LAK run on Mn3Fe3Sn2 (space group P-6m2), +1% biaxial strain in the (0001) plane finished: magnetic moment per atom = 2.13 Bohr magnetons per atom
PBEsol run on Li2CoCl4 (space group Cmmm, #65), +1.5% strain applied along the [010] axis finished: magnetic moment per atom = 0.43 Bohr magnetons per atom; vs experiment: unstrained Li2CoCl4 (Cmmm): saturation moment per atom 0.34 μB (powder, in a saturating field, 2.5 K, SQUID magnetisation at 70 kOe)